Simulation summary

r2SCAN gives Mo2Nb6Hf (C2/m) a volume per atom of 17.8 Å³/atom.
In experiments on InLiSiO4 (Pnma), the volume is 11.02 Å³/atom (293 K, diffraction). r2SCAN gives InLiSiO4 olivine a volume per atom of 11.0 Å³/atom.